- BiSbSeTe₂ (space group R3m): PET-OMat-S+D3(BJ) (machine-learned potential) lowest zone-centre optic mode frequency (negative when imaginary) 19.19 1/cm
- Pb4S2SeTe (space group I-42m): HSE06 hybrid DFT calculated minimum direct band gap 1.080 eV
- GeBi₂Te₄ (space group R3̄m), (101̄0) in-plane biaxial strain of +2%: rVV10 cell volume per atom 34.8 Å3/atom [lab value: unstrained GeBi2Te4 (R-3m): volume = 29.61 Å³/atom (diffraction)]
- NaCa₃Ta₄N₈ (space group R3̄m), ε = +1.5% along [112̄0], all other strain components zero: r2SCAN meta-GGA density of electronic states g(E) within roughly 0.4 eV on either side of the Fermi level 0.303 states/eV per atom, E_strain 3.378 meV atom⁻¹, uniaxial stress (tension positive) 6.187 GPa
- Sr₄Sb₂Se (space group I4/mmm): vdW-DF2 calculated minimum direct band gap 0.476 eV
- SbTl3 (space group Pm-3m): r²SCAN+SOC density of electronic states g(E) within roughly 0.4 eV on either side of the Fermi level 0.459 states/eV per atom
- half-Heusler VCoSb, parallel spins: rVV10 net magnetization 0.33 Bohr magnetons per atom [lab value: VCoSb (C1b, F-43m): saturation moment per atom = 0.06 μB (annealed at 850 C, weak itinerant ferromagnet, static magnetization)]
- C10H2I2O2S2 (space group P21/c), at 4.5 GPa: r²SCAN+D3(BJ) first-shell O bond distance (max.) 1.228 Å, relative change in volume ΔV/V_0 -18.11 %